DFT results

| formula | symmetry | functional | result | experimental value |
|---|---|---|---|---|
| sodium pyrosilicate | P1, #1 | DFT-LDA | net moment 0.00 μB/atom | - |
| YCuOSe | R-3m, #166 | r2SCAN+rVV10 | energy of formation -2.19 eV/atom | - |
| KPt$_2$S$_3$ | R-3m, #166 | r2SCAN+rVV10 | volume 22.5 Å³/atom | volume 22.63 Å³/atom (diffraction) |
| FeCo$_3$NiAl$_3$ | R-3m, #166 | DFT (PBE) | energy of formation -0.46 eV/atom | - |